Calculated properties

1. trigonal Zn6S5Se (space group P31m): GGA-PBEsol hole mass (harmonic mean over directions) 0.404 m_e
2. HfZrTiPtS8 (space group P2/m): rev-vdW-DF2 volume 20.5 Å³ per atom
3. C11b Cr2Al (space group I4/mmm): r²SCAN density of states within about 0.2 eV of the Fermi level 0.780 states/eV per atom, mean Fermi velocity 3.023 10⁵ m/s
4. orthorhombic Hg2BeSSe2 (space group Cmc2_1): mBEEF hole mass (harmonic mean over directions) 0.215 m_e
5. WC-type ZrSe (space group P-6m2): HSE calculated band gap 0.00 eV
6. monoclinic Ga2In2GeO8 (space group C2/m), -3% biaxial strain parallel to (001), zero out-of-plane strain: GGA-PBEsol (remark: doubtful) hole mass (harmonic mean over directions) 3.408 m_e
7. trigonal Al2Ni3PdTa2 (space group P3m1), same cell size and shape as Zr2PdNi3Al2: r²SCAN (remark: doubtful: the average over energy may be far from the value at the Fermi level itself, and can even change the other way) density of states within about 0.2 eV of the Fermi level 0.591 states/eV per atom
8. rhombohedral Pt5CoFe (space group R3m): PBEsol+DMFT largest lasting moment of a d shell in the paramagnet 2.748 μB, largest instantaneous moment of a d shell 2.931 μB
9. rhombohedral CrMn2ZnO6 (space group R3), -0.75% (0001) biaxial strain: GGA-PBEsol volume 9.5 Å³ per atom
10. monoclinic Ti2TaHfO8 (space group C2/m): r²SCAN volume 11.4 Å³ per atom
11. RhCu2Al4 (space group Cmmm), -1% biaxial strain in the (001) plane: GGA-PBEsol volume 14.1 Å³ per atom
12. hexagonal Kr (space group P6_3/mmc): r2SCAN+D4 calculated smallest direct gap 8.071 eV [experimental value: Kr (Fm-3m): band gap 11.6 eV (exciton series limit in absorption and reflection)]
13. Sr2SiGeH12 (space group R-3m), +2.4% biaxial strain in the (0001) plane: r²SCAN mean electron mass 0.33 electron masses
14. tetragonal Ti4O5 (space group I4/m), +1% (100) biaxial strain: GGA-PBEsol density of states within about 0.2 eV of the Fermi level 0.440 states/eV per atom, energy relative to the unstrained cell 2.894 meV/atom, mean in-plane stress, positive in tension 4.582 GPa
15. C16H4F6P2S2 (space group P-1): SevenNet-0+D3(BJ) (machine-learned potential) shear modulus (Hill average) 6.91 GPa, Young's modulus (Hill average) 18.29 GPa, Poisson's ratio (Hill average) 0.323
16. triclinic Hg4Cd2Se3S3 (space group P1), +1% (010) biaxial strain: r²SCAN volume 27.9 Å³ per atom
17. tetragonal LaSbS (space group P4/nmm): GGA-PBEsol volume 25.5 Å³ per atom
18. monoclinic C14H8Se2 (space group P2_1/c), -1% (100) biaxial strain: rVV10 volume 11.3 Å³ per atom [experimental value: unstrained C14H8Se2 (P21/c): volume 12.07 Å³/atom (298 K, diffraction)]
19. La6PAs5 (space group C2/m), +1.5% shear strain between [001] and [010]: r²SCAN (remark: doubtful: the gap is so narrow that the bands may be crossed or inverted) calculated smallest direct gap 0.359 eV
20. B2 FeSi: r²SCAN (remark: doubtful: the k-mesh, or the interpolation on it, may be too coarse) density of states within about 0.2 eV of the Fermi level 0.284 states/eV per atom, mean Fermi velocity 1.529 10⁵ m/s
21. NbVN2 (space group P-6m2): vdW-DF volume 10.2 Å³ per atom
22. cubic GaCoRuZr (space group F-43m): PET-OMat-S (machine-learned potential) volume 14.8 Å³ per atom
23. tetragonal MgSc2CSn (space group P4/mmm): BEEF-vdW bulk modulus 90 GPa
24. Al5Ga3P4As4 (space group P1), -3% uniaxial strain along [100]: GGA-PBEsol volume 17.2 Å³ per atom